Simulation summary

HSE06 run on Cu4Au (space group I4/mmm) finished: computed band gap = 0.00 eV
PET-OMAD-S (machine-learned potential) run on Sn2GeSiO8 (space group Cmm2) (remark: without LO-TO splitting) finished: maximum zone-center phonon frequency (no LO-TO splitting) = 805 cm⁻¹
r2SCAN run on ordered K0.5Li0.5BeAs (space group P-3m1) finished: computed band gap = 1.63 eV
MACE-MPA-0 (machine-learned potential) run on RuMn4Ta (space group F-43m), ε_biax = +1% in the (111) plane finished: minimum optical phonon frequency ω_min at the Γ point (imaginary modes negative) = -25.25 cm⁻¹
TASK run on SnInSr (space group P6_3mc), with the lattice vectors of SrHgSn finished: average DOS within approximately ±0.2 eV of the Fermi level = 0.653 states/eV per atom
PET-MAD-S 1.6 (machine-learned potential) run on Ga2Se3 (space group Cm) finished: volume per atom = 27.9 Å³ per atom [expt.: Ga2Se3 (Cc): volume = 24.56 Å³/atom (diffraction)]
mBEEF run on VTi2Si3 (space group Amm2), under an applied pressure of 4 GPa finished: average DOS within approximately ±0.2 eV of the Fermi level = 0.519 states/eV per atom
PET-OMat-S (machine-learned potential) run on RhRu3Mo2Si2 (space group I4mm) finished: volume per atom = 13.7 Å³ per atom